Simulation summary

Calculations on GdC₂ [I4/mmm] with revPBE+D3 yield a spin contribution to the Gd magnetic moment of 6.81 μB.
Experimentally, PbCO3 (Pnma) has a = 6.141, b = 5.179, c = 8.492 Å (diffraction, on the paper's own axes). With r2SCAN meta-GGA, we obtain for cerussite (PbCO₃) [Pnma] an a-axis length of 6.099 angstrom, a unit-cell parameter b of 5.188 angstrom and a lattice parameter c of 8.548 angstrom.
Calculations on SmAlO₃ [Pnma] with r2SCANh (remark: of the electrons alone, at long wavelengths) yield a refractive index (RI) of 1.99 and a Δn of 0.0366.
Measurements on NiNb2O6 (Pbcn) find a = 14.022, b = 5.675, c = 5.015 Å (diffraction, on the paper's own axes). Calculations on columbite NiNb₂O₆ with DFT-LDA yield an a-axis length of 13.768 angstrom, a unit-cell parameter b of 5.570 angstrom and a lattice parameter c of 4.952 angstrom.
Measurements on BaMgF4 (Cmc21) find a static permittivity of 10 (film). Calculations on BaMgF₄ [Cmc2₁] with HSE06 hybrid DFT yield a total (electronic + ionic) dielectric constant of 11.9.
As measured, LiBaB9O15 (R-3c) has a = 10.982, c = 17.067 Å (diffraction). Calculations on LiBaB₉O₁₅ [R3̄c] with HSE06 hybrid DFT yield an a-axis length of 11.051 angstrom and a lattice parameter c of 17.084 angstrom.
In experiments on LaNbO4 (C2/c), the static permittivity is 20 (ceramic, microwave frequency). With revPBE, we obtain for fergusonite LaNbO4 [C2/c] a total (electronic + ionic) dielectric constant of 18.7.
As measured, Rb3Sb2Br9 (P-3m1) has a = 7.939, c = 9.718 Å (diffraction). Calculations on Rb₃Sb₂Br₉ [P3̄m1] with PBE0 yield an a-axis length of 7.987 angstrom and a lattice parameter c of 9.749 angstrom.
Calculations on KInSe2 [C2/c] with DFT (PBEsol) yield a formation energy of -0.88 eV/atom.
Calculations on MgTe₂O₅ [Pbcn] with HSE06, corrected for spin-orbit coupling yield a formation energy of -1.46 eV/atom.
Calculations on PbVO3Cl [Pnma] with r2SCAN+rVV10 yield a formation energy of -2.14 eV/atom.
As measured, KBiSe2 (R-3m) has a volume of 30.22 Å³/atom (298 K, diffraction). Calculations on β-KBiSe₂ with DFT (PBE) yield a V/N of 31.4 Å³/atom.